First-principles data

Within Boltzmann equation in PET-OMat, on a structure that the potential relaxed and DFT didn't, Gd2O2Te (gadolinium oxytelluride) [I4/mmm] (temperature: 300) is found to have an average lattice thermal conductivity at 300 K from the Boltzmann transport equation with a machine-learned potential of 9.07 W/m-K, a largest eigenvalue of the κl tensor at 300 K (MLIP + BTE) of 11.67 W/m-K, a Boltzmann-transport lattice thermal conductivity κl along the poorest-conducting direction at 300 K from a machine-learned force field of 3.86 W/m-K, a ratio of κL along the most conductive direction to that along the least conductive at 300 K (Boltzmann transport, ML interatomic potential) of 3.02, a MLIP-BTE average κ_lat at 300 K with no isotope scattering of 9.28 W/m-K and an average phonon broadening relative to mode frequency at 300 K from the BTE with a machine-learning force field of 1.26 %. calcite-type aluminum orthoborate (temperature: 300) was studied in Boltzmann equation in PET-MAD, on a structure that the potential relaxed and DFT didn't, where its average lattice thermal conductivity at 300 K from the Boltzmann transport equation with a machine-learned potential equals 40.60 W/m-K, its largest eigenvalue of the κl tensor at 300 K (MLIP + BTE) equals 41.01 W/m-K, its Boltzmann-transport lattice thermal conductivity κl along the poorest-conducting direction at 300 K from a machine-learned force field equals 39.78 W/m-K, its ratio of κL along the most conductive direction to that along the least conductive at 300 K (Boltzmann transport, ML interatomic potential) equals 1.03, its MLIP-BTE average κ_lat at 300 K with no isotope scattering equals 41.17 W/m-K and its average phonon broadening relative to mode frequency at 300 K from the BTE with a machine-learning force field equals 0.59 %. Within Boltzmann equation in PET-MAD, on a structure that the potential relaxed and DFT didn't, InBr3 (indium(III) bromide) [P-3] (temperature: 300) is found to have an average lattice thermal conductivity at 300 K from the Boltzmann transport equation with a machine-learned potential of 0.66 W/m-K, a largest eigenvalue of the κl tensor at 300 K (MLIP + BTE) of 0.74 W/m-K, a Boltzmann-transport lattice thermal conductivity κl along the poorest-conducting direction at 300 K from a machine-learned force field of 0.62 W/m-K, a ratio of κL along the most conductive direction to that along the least conductive at 300 K (Boltzmann transport, ML interatomic potential) of 1.20, a MLIP-BTE average κ_lat at 300 K with no isotope scattering of 0.66 W/m-K and an average phonon broadening relative to mode frequency at 300 K from the BTE with a machine-learning force field of 4.95 %. AlOF (aluminum oxyfluoride) [Pnma] (temperature: 300) was studied in Boltzmann equation in PET-MAD, on a structure that the potential relaxed and DFT didn't, where its average lattice thermal conductivity at 300 K from the Boltzmann transport equation with a machine-learned potential equals 6.24 W/m-K, its largest eigenvalue of the κl tensor at 300 K (MLIP + BTE) equals 6.89 W/m-K, its Boltzmann-transport lattice thermal conductivity κl along the poorest-conducting direction at 300 K from a machine-learned force field equals 5.00 W/m-K, its ratio of κL along the most conductive direction to that along the least conductive at 300 K (Boltzmann transport, ML interatomic potential) equals 1.38, its MLIP-BTE average κ_lat at 300 K with no isotope scattering equals 6.25 W/m-K and its average phonon broadening relative to mode frequency at 300 K from the BTE with a machine-learning force field equals 1.46 %. LaBO3 (lanthanum borate) [Pnma] (temperature: 300, grain: 20) was studied in Boltzmann equation in PET-MAD, on a structure that the potential relaxed and DFT didn't, where its average lattice thermal conductivity at 300 K from the Boltzmann transport equation with a machine-learned potential equals 3.36 W/m-K, its largest eigenvalue of the κl tensor at 300 K (MLIP + BTE) equals 3.64 W/m-K, its Boltzmann-transport lattice thermal conductivity κl along the poorest-conducting direction at 300 K from a machine-learned force field equals 3.06 W/m-K, its ratio of κL along the most conductive direction to that along the least conductive at 300 K (Boltzmann transport, ML interatomic potential) equals 1.19, its MLIP-BTE average κ_lat at 300 K with no isotope scattering equals 3.57 W/m-K and its average phonon broadening relative to mode frequency at 300 K from the BTE with a machine-learning force field equals 2.52 %. the zinc nickel oxide Zn5Ni2O9 [I41/acd] (temperature: 300) was studied in Boltzmann equation in PET-MAD, on a structure that the potential relaxed and DFT didn't, where its average lattice thermal conductivity at 300 K from the Boltzmann transport equation with a machine-learned potential equals 4.13 W/m-K, its largest eigenvalue of the κl tensor at 300 K (MLIP + BTE) equals 4.46 W/m-K, its Boltzmann-transport lattice thermal conductivity κl along the poorest-conducting direction at 300 K from a machine-learned force field equals 3.97 W/m-K, its ratio of κL along the most conductive direction to that along the least conductive at 300 K (Boltzmann transport, ML interatomic potential) equals 1.12, its MLIP-BTE average κ_lat at 300 K with no isotope scattering equals 4.16 W/m-K and its average phonon broadening relative to mode frequency at 300 K from the BTE with a machine-learning force field equals 2.82 %. Within Boltzmann equation in PET-MAD, on a structure that the potential relaxed and DFT didn't, TiTaIr2SiAs [P-4m2] (temperature: 300) is found to have an average lattice thermal conductivity at 300 K from the Boltzmann transport equation with a machine-learned potential of 18.05 W/m-K, a largest eigenvalue of the κl tensor at 300 K (MLIP + BTE) of 20.04 W/m-K, a Boltzmann-transport lattice thermal conductivity κl along the poorest-conducting direction at 300 K from a machine-learned force field of 14.08 W/m-K, a ratio of κL along the most conductive direction to that along the least conductive at 300 K (Boltzmann transport, ML interatomic potential) of 1.42, a MLIP-BTE average κ_lat at 300 K with no isotope scattering of 18.23 W/m-K and an average phonon broadening relative to mode frequency at 300 K from the BTE with a machine-learning force field of 0.42 %. AgCuAuNbTe4 [P3m1] (temperature: 300) was studied in Boltzmann equation in PET-MAD, on a structure that the potential relaxed and DFT didn't, where its average lattice thermal conductivity at 300 K from the Boltzmann transport equation with a machine-learned potential equals 1.61 W/m-K, its largest eigenvalue of the κl tensor at 300 K (MLIP + BTE) equals 1.63 W/m-K, its Boltzmann-transport lattice thermal conductivity κl along the poorest-conducting direction at 300 K from a machine-learned force field equals 1.57 W/m-K, its ratio of κL along the most conductive direction to that along the least conductive at 300 K (Boltzmann transport, ML interatomic potential) equals 1.03, its MLIP-BTE average κ_lat at 300 K with no isotope scattering equals 1.62 W/m-K and its average phonon broadening relative to mode frequency at 300 K from the BTE with a machine-learning force field equals 2.48 %. the gold actinium oxide AuAcO2 [R-3m] (temperature: 300) was studied in Boltzmann equation in PET-MAD, on a structure that the potential relaxed and DFT didn't, where its average lattice thermal conductivity at 300 K from the Boltzmann transport equation with a machine-learned potential equals 11.27 W/m-K, its largest eigenvalue of the κl tensor at 300 K (MLIP + BTE) equals 13.54 W/m-K, its Boltzmann-transport lattice thermal conductivity κl along the poorest-conducting direction at 300 K from a machine-learned force field equals 10.14 W/m-K, its ratio of κL along the most conductive direction to that along the least conductive at 300 K (Boltzmann transport, ML interatomic potential) equals 1.33, its MLIP-BTE average κ_lat at 300 K with no isotope scattering equals 11.28 W/m-K and its average phonon broadening relative to mode frequency at 300 K from the BTE with a machine-learning force field equals 2.46 %. Within Boltzmann equation in PET-MAD, on a structure that the potential relaxed and DFT didn't, the beryllium arsenide BeAs2 [I41/amd] (temperature: 300) is found to have an average lattice thermal conductivity at 300 K from the Boltzmann transport equation with a machine-learned potential of 72.87 W/m-K, a largest eigenvalue of the κl tensor at 300 K (MLIP + BTE) of 89.56 W/m-K, a Boltzmann-transport lattice thermal conductivity κl along the poorest-conducting direction at 300 K from a machine-learned force field of 39.49 W/m-K, a ratio of κL along the most conductive direction to that along the least conductive at 300 K (Boltzmann transport, ML interatomic potential) of 2.27, a MLIP-BTE average κ_lat at 300 K with no isotope scattering of 72.87 W/m-K and an average phonon broadening relative to mode frequency at 300 K from the BTE with a machine-learning force field of 0.31 %. TiNiGe half-Heusler (temperature: 300) was studied in Boltzmann equation in PET-MAD, on a structure that the potential relaxed and DFT didn't, where its average lattice thermal conductivity at 300 K from the Boltzmann transport equation with a machine-learned potential equals 24.83 W/m-K, its largest eigenvalue of the κl tensor at 300 K (MLIP + BTE) equals 24.83 W/m-K, its Boltzmann-transport lattice thermal conductivity κl along the poorest-conducting direction at 300 K from a machine-learned force field equals 24.83 W/m-K, its ratio of κL along the most conductive direction to that along the least conductive at 300 K (Boltzmann transport, ML interatomic potential) equals 1.00, its MLIP-BTE average κ_lat at 300 K with no isotope scattering equals 28.27 W/m-K and its average phonon broadening relative to mode frequency at 300 K from the BTE with a machine-learning force field equals 0.36 %. Within Boltzmann equation in PET-OMat, on a structure that the potential relaxed and DFT didn't, Dy2O3 (dysprosium oxide) [Ia-3] (temperature: 300) is found to have an average lattice thermal conductivity at 300 K from the Boltzmann transport equation with a machine-learned potential of 10.68 W/m-K, a largest eigenvalue of the κl tensor at 300 K (MLIP + BTE) of 10.68 W/m-K, a Boltzmann-transport lattice thermal conductivity κl along the poorest-conducting direction at 300 K from a machine-learned force field of 10.68 W/m-K, a ratio of κL along the most conductive direction to that along the least conductive at 300 K (Boltzmann transport, ML interatomic potential) of 1.00, a MLIP-BTE average κ_lat at 300 K with no isotope scattering of 10.71 W/m-K and an average phonon broadening relative to mode frequency at 300 K from the BTE with a machine-learning force field of 1.60 %. Within Boltzmann equation in PET-MAD, on a structure that the potential relaxed and DFT didn't, Tl3GeTe3 [R-3] (temperature: 300) is found to have an average lattice thermal conductivity at 300 K from the Boltzmann transport equation with a machine-learned potential of 0.37 W/m-K, a largest eigenvalue of the κl tensor at 300 K (MLIP + BTE) of 0.40 W/m-K, a Boltzmann-transport lattice thermal conductivity κl along the poorest-conducting direction at 300 K from a machine-learned force field of 0.36 W/m-K, a ratio of κL along the most conductive direction to that along the least conductive at 300 K (Boltzmann transport, ML interatomic potential) of 1.11, a MLIP-BTE average κ_lat at 300 K with no isotope scattering of 0.37 W/m-K and an average phonon broadening relative to mode frequency at 300 K from the BTE with a machine-learning force field of 5.03 %. Within Boltzmann equation in PET-MAD, on a structure that the potential relaxed and DFT didn't, the silver gold rhodium sulfide Ag2AuRhS4 [Pbam] (temperature: 300) is found to have an average lattice thermal conductivity at 300 K from the Boltzmann transport equation with a machine-learned potential of 6.03 W/m-K, a largest eigenvalue of the κl tensor at 300 K (MLIP + BTE) of 10.86 W/m-K, a Boltzmann-transport lattice thermal conductivity κl along the poorest-conducting direction at 300 K from a machine-learned force field of 2.73 W/m-K, a ratio of κL along the most conductive direction to that along the least conductive at 300 K (Boltzmann transport, ML interatomic potential) of 3.97, a MLIP-BTE average κ_lat at 300 K with no isotope scattering of 6.11 W/m-K and an average phonon broadening relative to mode frequency at 300 K from the BTE with a machine-learning force field of 0.90 %. Rb2Na2InAl3Bi4Sb12 [Pm] (temperature: 300) was studied in Boltzmann equation in PET-MAD, on a structure that the potential relaxed and DFT didn't, where its average lattice thermal conductivity at 300 K from the Boltzmann transport equation with a machine-learned potential equals 0.46 W/m-K, its largest eigenvalue of the κl tensor at 300 K (MLIP + BTE) equals 0.92 W/m-K, its Boltzmann-transport lattice thermal conductivity κl along the poorest-conducting direction at 300 K from a machine-learned force field equals 0.24 W/m-K, its ratio of κL along the most conductive direction to that along the least conductive at 300 K (Boltzmann transport, ML interatomic potential) equals 3.88, its MLIP-BTE average κ_lat at 300 K with no isotope scattering equals 0.47 W/m-K and its average phonon broadening relative to mode frequency at 300 K from the BTE with a machine-learning force field equals 6.94 %. Within Boltzmann equation in PET-MAD, on a structure that the potential relaxed and DFT didn't, Ag2BeSiS4 [I-42m] (temperature: 300) is found to have an average lattice thermal conductivity at 300 K from the Boltzmann transport equation with a machine-learned potential of 2.43 W/m-K, a largest eigenvalue of the κl tensor at 300 K (MLIP + BTE) of 3.06 W/m-K, a Boltzmann-transport lattice thermal conductivity κl along the poorest-conducting direction at 300 K from a machine-learned force field of 1.17 W/m-K, a ratio of κL along the most conductive direction to that along the least conductive at 300 K (Boltzmann transport, ML interatomic potential) of 2.61, a MLIP-BTE average κ_lat at 300 K with no isotope scattering of 2.44 W/m-K and an average phonon broadening relative to mode frequency at 300 K from the BTE with a machine-learning force field of 6.63 %. BeB2S4 [I-42m] (temperature: 300) was studied in Boltzmann equation in PET-MAD, on a structure that the potential relaxed and DFT didn't, where its average lattice thermal conductivity at 300 K from the Boltzmann transport equation with a machine-learned potential equals 66.90 W/m-K, its largest eigenvalue of the κl tensor at 300 K (MLIP + BTE) equals 77.50 W/m-K, its Boltzmann-transport lattice thermal conductivity κl along the poorest-conducting direction at 300 K from a machine-learned force field equals 45.69 W/m-K, its ratio of κL along the most conductive direction to that along the least conductive at 300 K (Boltzmann transport, ML interatomic potential) equals 1.70, its MLIP-BTE average κ_lat at 300 K with no isotope scattering equals 70.35 W/m-K and its average phonon broadening relative to mode frequency at 300 K from the BTE with a machine-learning force field equals 0.37 %. the silver magnesium tin telluride Ag2MgSnTe4 [I-4] (temperature: 300) was studied in Boltzmann equation in PET-MAD, on a structure that the potential relaxed and DFT didn't, where its average lattice thermal conductivity at 300 K from the Boltzmann transport equation with a machine-learned potential equals 1.33 W/m-K, its largest eigenvalue of the κl tensor at 300 K (MLIP + BTE) equals 1.35 W/m-K, its Boltzmann-transport lattice thermal conductivity κl along the poorest-conducting direction at 300 K from a machine-learned force field equals 1.29 W/m-K, its ratio of κL along the most conductive direction to that along the least conductive at 300 K (Boltzmann transport, ML interatomic potential) equals 1.04, its MLIP-BTE average κ_lat at 300 K with no isotope scattering equals 1.34 W/m-K and its average phonon broadening relative to mode frequency at 300 K from the BTE with a machine-learning force field equals 3.78 %. CuAlSi2As4 [I-4] (temperature: 300) was studied in Boltzmann equation in PET-MAD, on a structure that the potential relaxed and DFT didn't, where its average lattice thermal conductivity at 300 K from the Boltzmann transport equation with a machine-learned potential equals 23.24 W/m-K, its largest eigenvalue of the κl tensor at 300 K (MLIP + BTE) equals 24.10 W/m-K, its Boltzmann-transport lattice thermal conductivity κl along the poorest-conducting direction at 300 K from a machine-learned force field equals 21.52 W/m-K, its ratio of κL along the most conductive direction to that along the least conductive at 300 K (Boltzmann transport, ML interatomic potential) equals 1.12, its MLIP-BTE average κ_lat at 300 K with no isotope scattering equals 23.51 W/m-K and its average phonon broadening relative to mode frequency at 300 K from the BTE with a machine-learning force field equals 0.61 %. Within Boltzmann equation in PET-MAD, on a structure that the potential relaxed and DFT didn't, the cadmium gallium telluride CdGa6Te10 [R32] (temperature: 300) is found to have an average lattice thermal conductivity at 300 K from the Boltzmann transport equation with a machine-learned potential of 0.86 W/m-K, a largest eigenvalue of the κl tensor at 300 K (MLIP + BTE) of 1.12 W/m-K, a Boltzmann-transport lattice thermal conductivity κl along the poorest-conducting direction at 300 K from a machine-learned force field of 0.73 W/m-K, a ratio of κL along the most conductive direction to that along the least conductive at 300 K (Boltzmann transport, ML interatomic potential) of 1.53, a MLIP-BTE average κ_lat at 300 K with no isotope scattering of 0.86 W/m-K and an average phonon broadening relative to mode frequency at 300 K from the BTE with a machine-learning force field of 1.56 %. Within Boltzmann equation in PET-MAD, on a structure that the potential relaxed and DFT didn't, RbLaHgTe3 [Pnma] (temperature: 300) is found to have an average lattice thermal conductivity at 300 K from the Boltzmann transport equation with a machine-learned potential of 0.39 W/m-K, a largest eigenvalue of the κl tensor at 300 K (MLIP + BTE) of 0.63 W/m-K, a Boltzmann-transport lattice thermal conductivity κl along the poorest-conducting direction at 300 K from a machine-learned force field of 0.18 W/m-K, a ratio of κL along the most conductive direction to that along the least conductive at 300 K (Boltzmann transport, ML interatomic potential) of 3.54, a MLIP-BTE average κ_lat at 300 K with no isotope scattering of 0.39 W/m-K and an average phonon broadening relative to mode frequency at 300 K from the BTE with a machine-learning force field of 5.82 %. the beryllium gold aluminum oxide Be2AuAlO4 [P-3m1] (temperature: 300) was studied in Boltzmann equation in PET-MAD, on a structure that the potential relaxed and DFT didn't, where its average lattice thermal conductivity at 300 K from the Boltzmann transport equation with a machine-learned potential equals 54.12 W/m-K, its largest eigenvalue of the κl tensor at 300 K (MLIP + BTE) equals 71.28 W/m-K, its Boltzmann-transport lattice thermal conductivity κl along the poorest-conducting direction at 300 K from a machine-learned force field equals 19.80 W/m-K, its ratio of κL along the most conductive direction to that along the least conductive at 300 K (Boltzmann transport, ML interatomic potential) equals 3.60, its MLIP-BTE average κ_lat at 300 K with no isotope scattering equals 54.28 W/m-K and its average phonon broadening relative to mode frequency at 300 K from the BTE with a machine-learning force field equals 0.60 %. Within Boltzmann equation in PET-MAD, on a structure that the potential relaxed and DFT didn't, KV4O10F [Cmc21] (temperature: 300) is found to have an average lattice thermal conductivity at 300 K from the Boltzmann transport equation with a machine-learned potential of 1.42 W/m-K, a largest eigenvalue of the κl tensor at 300 K (MLIP + BTE) of 1.72 W/m-K, a Boltzmann-transport lattice thermal conductivity κl along the poorest-conducting direction at 300 K from a machine-learned force field of 0.83 W/m-K, a ratio of κL along the most conductive direction to that along the least conductive at 300 K (Boltzmann transport, ML interatomic potential) of 2.08, a MLIP-BTE average κ_lat at 300 K with no isotope scattering of 1.42 W/m-K and an average phonon broadening relative to mode frequency at 300 K from the BTE with a machine-learning force field of 5.00 %. Within Boltzmann equation in PET-MAD, on a structure that the potential relaxed and DFT didn't, the magnesium aluminum carbide MgAl2C2 [P-3m1] (temperature: 300) is found to have an average lattice thermal conductivity at 300 K from the Boltzmann transport equation with a machine-learned potential of 20.51 W/m-K, a largest eigenvalue of the κl tensor at 300 K (MLIP + BTE) of 22.37 W/m-K, a Boltzmann-transport lattice thermal conductivity κl along the poorest-conducting direction at 300 K from a machine-learned force field of 16.78 W/m-K, a ratio of κL along the most conductive direction to that along the least conductive at 300 K (Boltzmann transport, ML interatomic potential) of 1.33, a MLIP-BTE average κ_lat at 300 K with no isotope scattering of 21.10 W/m-K and an average phonon broadening relative to mode frequency at 300 K from the BTE with a machine-learning force field of 1.36 %. Within Boltzmann equation in PET-MAD, on a structure that the potential relaxed and DFT didn't, ScAsS3 [Pnma] (temperature: 300) is found to have an average lattice thermal conductivity at 300 K from the Boltzmann transport equation with a machine-learned potential of 4.36 W/m-K, a largest eigenvalue of the κl tensor at 300 K (MLIP + BTE) of 8.77 W/m-K, a Boltzmann-transport lattice thermal conductivity κl along the poorest-conducting direction at 300 K from a machine-learned force field of 1.65 W/m-K, a ratio of κL along the most conductive direction to that along the least conductive at 300 K (Boltzmann transport, ML interatomic potential) of 5.33, a MLIP-BTE average κ_lat at 300 K with no isotope scattering of 4.37 W/m-K and an average phonon broadening relative to mode frequency at 300 K from the BTE with a machine-learning force field of 1.86 %. alphaII-vanadyl phosphate (temperature: 300) was studied in Boltzmann equation in PET-MAD, on a structure that the potential relaxed and DFT didn't, where its average lattice thermal conductivity at 300 K from the Boltzmann transport equation with a machine-learned potential equals 8.04 W/m-K, its largest eigenvalue of the κl tensor at 300 K (MLIP + BTE) equals 10.80 W/m-K, its Boltzmann-transport lattice thermal conductivity κl along the poorest-conducting direction at 300 K from a machine-learned force field equals 2.52 W/m-K, its ratio of κL along the most conductive direction to that along the least conductive at 300 K (Boltzmann transport, ML interatomic potential) equals 4.28, its MLIP-BTE average κ_lat at 300 K with no isotope scattering equals 8.05 W/m-K and its average phonon broadening relative to mode frequency at 300 K from the BTE with a machine-learning force field equals 1.74 %. Within Boltzmann equation in PET-MAD, on a structure that the potential relaxed and DFT didn't, BeTe [F-43m] (temperature: 300) is found to have an average lattice thermal conductivity at 300 K from the Boltzmann transport equation with a machine-learned potential of 74.89 W/m-K, a largest eigenvalue of the κl tensor at 300 K (MLIP + BTE) of 74.89 W/m-K, a Boltzmann-transport lattice thermal conductivity κl along the poorest-conducting direction at 300 K from a machine-learned force field of 74.89 W/m-K, a ratio of κL along the most conductive direction to that along the least conductive at 300 K (Boltzmann transport, ML interatomic potential) of 1.00, a MLIP-BTE average κ_lat at 300 K with no isotope scattering of 122.83 W/m-K and an average phonon broadening relative to mode frequency at 300 K from the BTE with a machine-learning force field of 0.30 %. Within Boltzmann equation in PET-MAD, on a structure that the potential relaxed and DFT didn't, LiBO2 (lithium metaborate) [Pmc21] (temperature: 300, grain: 20) is found to have an average lattice thermal conductivity at 300 K from the Boltzmann transport equation with a machine-learned potential of 63.45 W/m-K, a largest eigenvalue of the κl tensor at 300 K (MLIP + BTE) of 107.62 W/m-K, a Boltzmann-transport lattice thermal conductivity κl along the poorest-conducting direction at 300 K from a machine-learned force field of 21.45 W/m-K, a ratio of κL along the most conductive direction to that along the least conductive at 300 K (Boltzmann transport, ML interatomic potential) of 5.02, a MLIP-BTE average κ_lat at 300 K with no isotope scattering of 68.50 W/m-K and an average phonon broadening relative to mode frequency at 300 K from the BTE with a machine-learning force field of 0.53 %. Within Boltzmann equation in PET-MAD, on a structure that the potential relaxed and DFT didn't, the magnesium indium phosphide MgIn2P2 [P63/mmc] (temperature: 300) is found to have an average lattice thermal conductivity at 300 K from the Boltzmann transport equation with a machine-learned potential of 3.23 W/m-K, a largest eigenvalue of the κl tensor at 300 K (MLIP + BTE) of 3.70 W/m-K, a Boltzmann-transport lattice thermal conductivity κl along the poorest-conducting direction at 300 K from a machine-learned force field of 3.00 W/m-K, a ratio of κL along the most conductive direction to that along the least conductive at 300 K (Boltzmann transport, ML interatomic potential) of 1.23, a MLIP-BTE average κ_lat at 300 K with no isotope scattering of 3.24 W/m-K and an average phonon broadening relative to mode frequency at 300 K from the BTE with a machine-learning force field of 3.83 %. Within Boltzmann equation in PET-MAD, on a structure that the potential relaxed and DFT didn't, the barium lanthanum thorium oxide BaLa2ThO6 [P-3m1] (temperature: 300) is found to have an average lattice thermal conductivity at 300 K from the Boltzmann transport equation with a machine-learned potential of 2.57 W/m-K, a largest eigenvalue of the κl tensor at 300 K (MLIP + BTE) of 2.84 W/m-K, a Boltzmann-transport lattice thermal conductivity κl along the poorest-conducting direction at 300 K from a machine-learned force field of 2.03 W/m-K, a ratio of κL along the most conductive direction to that along the least conductive at 300 K (Boltzmann transport, ML interatomic potential) of 1.40, a MLIP-BTE average κ_lat at 300 K with no isotope scattering of 2.58 W/m-K and an average phonon broadening relative to mode frequency at 300 K from the BTE with a machine-learning force field of 4.30 %. CuInTe2 (copper indium telluride) [P-4m2] (temperature: 300) was studied in Boltzmann equation in PET-MAD, on a structure that the potential relaxed and DFT didn't, where its average lattice thermal conductivity at 300 K from the Boltzmann transport equation with a machine-learned potential equals 9.71 W/m-K, its largest eigenvalue of the κl tensor at 300 K (MLIP + BTE) equals 10.31 W/m-K, its Boltzmann-transport lattice thermal conductivity κl along the poorest-conducting direction at 300 K from a machine-learned force field equals 8.50 W/m-K, its ratio of κL along the most conductive direction to that along the least conductive at 300 K (Boltzmann transport, ML interatomic potential) equals 1.21, its MLIP-BTE average κ_lat at 300 K with no isotope scattering equals 9.85 W/m-K and its average phonon broadening relative to mode frequency at 300 K from the BTE with a machine-learning force field equals 1.39 %. In experiments on CuInTe2 (I-42d), the thermal conductivity is 5.4 W/(m K) (300 K). ScAsO4 [I41/amd] (temperature: 300) was studied in Boltzmann equation in PET-MAD, on a structure that the potential relaxed and DFT didn't, where its average lattice thermal conductivity at 300 K from the Boltzmann transport equation with a machine-learned potential equals 10.73 W/m-K, its largest eigenvalue of the κl tensor at 300 K (MLIP + BTE) equals 13.49 W/m-K, its Boltzmann-transport lattice thermal conductivity κl along the poorest-conducting direction at 300 K from a machine-learned force field equals 9.35 W/m-K, its ratio of κL along the most conductive direction to that along the least conductive at 300 K (Boltzmann transport, ML interatomic potential) equals 1.44, its MLIP-BTE average κ_lat at 300 K with no isotope scattering equals 10.75 W/m-K and its average phonon broadening relative to mode frequency at 300 K from the BTE with a machine-learning force field equals 1.55 %.